Simulation summary

Compound  Space group  System  Functional  Result  lab value
VTeS  P2/m  FM  r2SCAN meta-GGA  magnetization M 0.3 μ_B/atom  -
Ca3Mg2Cu2P4  P-3m1  -  MACE-MPA-0+D3(BJ) (machine-learned potential)  ΔEf -0.9 eV/atom  -
ordered Cd0.4Zn0.6Se0.6Te0.4  R3m  at a pressure of 2 GPa  HSE06 hybrid DFT  lattice constant a 4.214 angstrom; unit cell dimension c 52.17 angstrom; ρ_calc 5.668 g/cm3; mean nearest-neighbour (NN) spacing 2.550 angstrom; min. Se–1NN distance 2.439 angstrom; distance from Se to its farthest first-shell neighbor 2.628 angstrom  -
intermetallic Co5Ni3Pt2  Amm2  -  EAM (force field)  lowest zone-center optical phonon frequency (negative if imaginary) 48.60 cm^-1  -
NaUO4 (sodium uranium oxide)  R-3m  +1.2% (0001) biaxial strain  r2SCAN meta-GGA  cell volume per atom 13 Å³ per atom  unstrained NaUO4 (R-3m): volume 13.28 Å³/atom (diffraction)
KCaPO4  P21/c  -  SG4  cell volume per atom 17 Å³ per atom  -
ordered Mg0.5Cd0.5Te  P-4m2  -  r2SCAN meta-GGA  C33 48.89 GPa; C44 19.24 GPa; Poisson's ratio (Hill) 0.341; longitudinal wave velocity of the polycrystalline aggregate 3.480 km s⁻¹; isotropic aggregate VS 1.708 km s⁻¹; θD from elastic constants 175.4 K  -
Li3SbSSe3  R3m  -  r2SCAN meta-GGA  bulk modulus B0 9 GPa  -